r²SCAN run on ZnCu2SiTe2Se2 in #5, temperature: 300 finished: c-axis phonon thermal conductivity κ_ph at T = 300 K (Boltzmann transport equation, r²SCAN meta-GGA) = 4.02 W m⁻¹ K⁻¹
r²SCAN+rVV10 run on CdZn2Te3 in Imm2, temperature: 300 finished: c-axis phonon thermal conductivity κ_ph at T = 300 K (Boltzmann transport equation, r²SCAN meta-GGA) = 6.76 W m⁻¹ K⁻¹
r²SCAN run on Ga2AlN3 in Cmc21, temperature: 300, grain: 20 finished: c-axis phonon thermal conductivity κ_ph at T = 300 K (Boltzmann transport equation, r²SCAN meta-GGA) = 123.78 W m⁻¹ K⁻¹
r²SCAN+rVV10 run on GaZn2AgS4 in #82, temperature: 300 finished: c-axis phonon thermal conductivity κ_ph at T = 300 K (Boltzmann transport equation, r²SCAN meta-GGA) = 3.54 W m⁻¹ K⁻¹
r²SCAN run on chalcopyrite GaCuTe2 in #122, temperature: 300 finished: c-axis phonon thermal conductivity κ_ph at T = 300 K (Boltzmann transport equation, r²SCAN meta-GGA) = 11.85 W m⁻¹ K⁻¹ [expt.: thermal conductivity = 8 W/(m K) (polycrystal, 295 K, laser flash with Dulong-Petit heat capacity)]
r²SCAN run on Al2TeS2 in #9, temperature: 300 finished: c-axis phonon thermal conductivity κ_ph at T = 300 K (Boltzmann transport equation, r²SCAN meta-GGA) = 4.99 W m⁻¹ K⁻¹
r²SCAN run on ScB3O6 in #72, temperature: 300 finished: c-axis phonon thermal conductivity κ_ph at T = 300 K (Boltzmann transport equation, r²SCAN meta-GGA) = 9.75 W m⁻¹ K⁻¹
r²SCAN run on Ga8O18B4 in #8, temperature: 300, grain: 1 finished: c-axis phonon thermal conductivity κ_ph at T = 300 K (Boltzmann transport equation, r²SCAN meta-GGA) = 4.37 W m⁻¹ K⁻¹
r²SCAN run on Al2GaN3 in #8, temperature: 300, grain: 100 finished: c-axis phonon thermal conductivity κ_ph at T = 300 K (Boltzmann transport equation, r²SCAN meta-GGA) = 116.33 W m⁻¹ K⁻¹
r²SCAN run on GaMg2SbO6 in #146, temperature: 300 finished: c-axis phonon thermal conductivity κ_ph at T = 300 K (Boltzmann transport equation, r²SCAN meta-GGA) = 10.32 W m⁻¹ K⁻¹
r²SCAN+rVV10 run on ZrSnSe4 in P-3m1, temperature: 300 finished: c-axis phonon thermal conductivity κ_ph at T = 300 K (Boltzmann transport equation, r²SCAN meta-GGA) = 1.33 W m⁻¹ K⁻¹
r²SCAN run on Ga4CdSb4Se in #8, temperature: 300 finished: c-axis phonon thermal conductivity κ_ph at T = 300 K (Boltzmann transport equation, r²SCAN meta-GGA) = 8.69 W m⁻¹ K⁻¹
r²SCAN+rVV10 run on GaZnAgTe3 in #122, temperature: 300 finished: c-axis phonon thermal conductivity κ_ph at T = 300 K (Boltzmann transport equation, r²SCAN meta-GGA) = 2.07 W m⁻¹ K⁻¹
r²SCAN run on GaInZnO4 in #11, temperature: 300 finished: c-axis phonon thermal conductivity κ_ph at T = 300 K (Boltzmann transport equation, r²SCAN meta-GGA) = 7.75 W m⁻¹ K⁻¹, lattice thermal conductivity enhancement on isotopic purification at 300 K (r2SCAN) = 0.83 %
r²SCAN run on GaInMgTe4 in #82, temperature: 300 finished: c-axis phonon thermal conductivity κ_ph at T = 300 K (Boltzmann transport equation, r²SCAN meta-GGA) = 4.59 W m⁻¹ K⁻¹
r²SCAN+rVV10 run on InZnAsTe in #31, temperature: 300 finished: c-axis phonon thermal conductivity κ_ph at T = 300 K (Boltzmann transport equation, r²SCAN meta-GGA) = 10.92 W m⁻¹ K⁻¹
r²SCAN run on orthorhombic GaLuO3, temperature: 300 finished: c-axis phonon thermal conductivity κ_ph at T = 300 K (Boltzmann transport equation, r²SCAN meta-GGA) = 6.23 W m⁻¹ K⁻¹
r²SCAN run on AlBiTeO6 in #163, temperature: 300 finished: c-axis phonon thermal conductivity κ_ph at T = 300 K (Boltzmann transport equation, r²SCAN meta-GGA) = 5.13 W m⁻¹ K⁻¹
r²SCAN run on CdCu2SiSe4 in #121, temperature: 300 finished: c-axis phonon thermal conductivity κ_ph at T = 300 K (Boltzmann transport equation, r²SCAN meta-GGA) = 3.03 W m⁻¹ K⁻¹
r²SCAN+rVV10 run on InGeSe3 in R-3, temperature: 300, grain: 20 finished: c-axis phonon thermal conductivity κ_ph at T = 300 K (Boltzmann transport equation, r²SCAN meta-GGA) = 1.20 W m⁻¹ K⁻¹
r²SCAN run on wolframite-type ScTaO4 in P2/c, temperature: 300 finished: c-axis phonon thermal conductivity κ_ph at T = 300 K (Boltzmann transport equation, r²SCAN meta-GGA) = 11.87 W m⁻¹ K⁻¹
r²SCAN+rVV10 run on Ga2AgAsSe2 in #119, temperature: 300, grain: 1 finished: c-axis phonon thermal conductivity κ_ph at T = 300 K (Boltzmann transport equation, r²SCAN meta-GGA) = 0.73 W m⁻¹ K⁻¹
r²SCAN run on MoLuO4 in #2, temperature: 300 finished: c-axis phonon thermal conductivity κ_ph at T = 300 K (Boltzmann transport equation, r²SCAN meta-GGA) = 6.13 W m⁻¹ K⁻¹
r²SCAN run on Sc2TiO5 in Cmcm, temperature: 300, grain: 20 finished: c-axis phonon thermal conductivity κ_ph at T = 300 K (Boltzmann transport equation, r²SCAN meta-GGA) = 9.85 W m⁻¹ K⁻¹